massicot (PbO)
functional: HSE
calculated least direct gap: 3.16 eV
expt.: PbO (P4/nmm): smallest direct gap 2.84 eV (300 K, optical absorption)

orthorhombic barium iridium oxide Ba₃IrO₅ in Immm
functional: Meep, on r²SCAN
wire-grid extinction ratio at 193 nm: 38.3 dB
wire-grid transmittance at 193 nm: 21 %

cubic NaCd₃ intermetallic in Fm-3m, (001) facet
functional: r²SCAN+rVV10
surface energy: 0.59 J/m2

trigonal strontium magnesium phosphide SrMg₂P₂ in P-3m1
functional: a thermal average over PBEsol's bands (fitted to HSE06's, with spin-orbit coupling)
holes' conductivity mass on HSE06's bands: 0.801 mₑ

monoclinic barium silver selenide Ba₂Ag₂Se₃ in C2/m
functional: HSE
calculated least direct gap: 1.86 eV

orthorhombic Y₅Ge₂Te₂ in Cmce
functional: r²SCAN+rVV10
volume: 26.0 Å³/atom

Sr3Ta2O8 in R-3m, (01-15) surface
functional: r²SCAN
surface energy: 0.74 J/m2

inverse spinel NiFe₂O₄ in Imma
functional: r²SCAN+U
free path beyond which half of the heat is carried at 300 K by the Boltzmann equation in r2SCAN+U: 176.6 nm
share of the heat-carrying phonons' scattering that is by four-phonon collisions at 300 K by the Boltzmann equation in r2SCAN+U: 3.6 %
share of the lattice thermal conductivity in r2SCAN+U at 300 K that is left in grains of 50 nm: 31.1 %

orthorhombic lanthanum gold germanide La₄Au₃Ge in Pmm2
functional: r²SCAN
remark: the magnetic order is undecided
largest atomic moment: 0.05 μB
magnetisation: 0.02 T
size of the spin polarisation at Fermi level: 2 %
lead of parallel spins over the best other order: 1 meV per magnetic atom

α-SnS in Pnma
functional: HSE06 with spin-orbit coupling where it matters
electron effective mass: 0.25 m_e
expt.: electron mass 0.45 m_e (orthorhombic, density-of-states)

orthorhombic molybdenum nickel silicide Mo₁₂NiSi₃ in Pmmm
functional: r²SCAN
magnetic moment: 0.00 μB/atom

tetragonal gadolinium niobium oxide GdNbO₄ in I4₁/a, temperature: 300, grain: 20
functional: Boltzmann equation in PET-OMat, on a structure that the potential relaxed and DFT didn't
mean lattice thermal conductivity in grains of 20 nm at 300 K by the Boltzmann equation in a learned potential: 2.30 W/(m K)

tetragonal lithium sulfide Li₂S₂ in P4₂/mnm, (201) facet
functional: r²SCAN
surface energy: 0.42 J/m2

tetragonal NdCoGa₅ intermetallic in P4/mmm
functional: phonons alone in r²SCAN, at 300 K
mean free path of electrons at 300 K in r2SCAN, with any correction for spin-orbit coupling: 10.7 nm
phonon-limited resistivity at 300 K: 16.72 μΩ cm

orthorhombic hafnium arsenide Hf₃As₂ in Pnma, (100) facet
functional: r²SCAN
surface energy: 1.60 J/m2

TmAgSe2 in P212121
functional: HSE
remark: 4f levels left out
calculated least direct gap: 2.05 eV

LaAgIn5 in P4/mmm
functional: r²SCAN
spread of the superconducting gap over the Fermi surface in r2SCAN, with any correction for spin-orbit coupling: 44 %
London penetration depth without defects in r2SCAN, with any correction for spin-orbit coupling: 45 nm
coherence length without defects in r2SCAN, with any correction for spin-orbit coupling: 657 nm
product of λ and the phonons' mean square energy: 53 meV²
logarithmic mean energy of the phonons that couple in r2SCAN, with any correction for spin-orbit coupling: 7.7 meV

hexagonal aluminum hafnium nitride AlHf₃N₂ in P6₃/mmc
functional: r²SCAN, harmonic
lowest optical phonon at Γ (negative if imaginary) by r2SCAN: 49 cm⁻¹
highest phonon at Γ without the LO shift by r2SCAN: 526 cm⁻¹
lowest phonon among the waves that double the cell (negative if imaginary) by r2SCAN: 30 cm⁻¹
most imaginary phonon (negative, or 0 if there is none) by r2SCAN: 0 cm⁻¹
top of the phonon spectrum by r2SCAN: 555 cm⁻¹
mean phonon frequency by r2SCAN: 282 cm⁻¹

half-Heusler DyNiBi
functional: r²SCAN
remark: 4f moments left out
magnetic moment: 0.00 μB/atom

tetragonal NiAuIn₄ intermetallic in P4/mmm
functional: r²SCAN
bulk modulus: 85 GPa

rock-salt BaS in Fm-3m
functional: r²SCAN
lattice thermal conductivity in its best direction at 300 K by the Boltzmann equation in r2SCAN: 7.59 W/(m K)

hexagonal BaZn(CO₃)F₂ in P6₃/m
functional: r²SCAN
magnetic moment: 0.00 μB/atom

monoclinic MgNiP₄O₁₂ in C2/c, temperature: 300, mass of: Mg, mass: 58.7
functional: Boltzmann equation in r²SCAN+U, with Mg's mass set to 58.7
remark: without scattering by spins
mean lattice thermal conductivity at 300 K by the Boltzmann equation in r2SCAN+U, with one element's mass changed: 2.51 W/(m K)
lattice thermal conductivity in its best direction at 300 K by the Boltzmann equation in r2SCAN+U, with one element's mass changed: 2.69 W/(m K)
lattice thermal conductivity in its worst direction at 300 K by the Boltzmann equation in r2SCAN+U, with one element's mass changed: 2.29 W/(m K)
ratio of the best direction's lattice thermal conductivity to the worst's at 300 K by the Boltzmann equation in r2SCAN+U, with one element's mass changed: 1.17
mean lattice thermal conductivity with one isotope of each element at 300 K by the Boltzmann equation in r2SCAN+U, with one element's mass changed: 2.53 W/(m K)
lattice thermal conductivity along a at 300 K by the Boltzmann equation in r2SCAN+U, with one element's mass changed: 2.29 W/(m K)

hexagonal WRu₃ intermetallic in P6₃/mmc, (10-13) facet
functional: r²SCAN
work function: 4.47 eV